Computed values

- SnSb2O3(TeO3) (space group C2/m): r²SCAN calculated band gap 2.70 eV
- GaAlW3O12 (space group P2_13): HSE06 calculated band gap 6.15 eV
- ScTaB4 (space group P6/mmm), nonmagnetic calculation: r²SCAN calculated band gap 0.00 eV
- CuPt-ordered InGaP2 (space group R3m): r2SCAN+rVV10 calculated band gap 1.11 eV; vs experiment: band gap = 1.85 eV (CuPt-ordered, 298 K, ordered alloy, smallest gap observed)
- LaBO3 (space group Pnma): HSE06 calculated band gap 6.74 eV
- GdCd5AlSn5Sb3As9 (space group P1): HSEsol calculated band gap 0.52 eV
- Si15O8N14 (space group Pc): HSE06 calculated band gap 4.98 eV
- TlIn11Si12Se36 (space group P321): HSE06+D3 calculated band gap 1.33 eV
- Nd3Sc2Ga3O12 (space group Ia-3d): r²SCAN (remark: 4f levels left out) calculated band gap 3.95 eV
- β-Ag3VO4: r2SCAN+rVV10 calculated band gap 0.77 eV
- RuOF2 (space group Cc): HSE06 calculated band gap 1.73 eV
- Y12AgNb3O28 (space group P2): HSE06 calculated band gap 1.78 eV
- Li2Ba2SrCaSi2N6 (space group C2/c): DD-r2SCANH with spin-orbit coupling calculated band gap 3.31 eV
- LiMg2GaTe4 (space group Pmn2_1): HSE06 calculated band gap 2.61 eV
- W2MoTe6 (space group Cm): HSE06 calculated band gap 1.35 eV
- Nb5Te2Br8 (space group C2/m): r2SCAN+D4 calculated band gap 0.00 eV
- CsSmP2S6 (space group P21): HSE06 (remark: 4f levels left out) calculated band gap 3.68 eV
- KNaCuNbOTe3 (space group P2_1/c): HSE06 calculated band gap 1.98 eV
- Ba3Pb2TiO9 (space group P-3m1): HSE06 calculated band gap 2.15 eV
- LN-type ZnSnO3: HSE06 calculated band gap 3.20 eV; vs experiment: band gap = 3.4 eV
- Mg8Cd8Zn16GeTe31 (space group Cm): HSEsol calculated band gap 1.53 eV
- MgZr2N3 (space group Immm): r²SCAN calculated band gap 0.00 eV
- CuInS2 (space group Pna2_1): HSE06 calculated band gap 1.34 eV; vs experiment: CuInS2 (I-42d): band gap = 1.5 eV (optical absorption and thermoreflectance)
- Sr2ScTaO6 (space group P21/c): r²SCAN calculated band gap 4.02 eV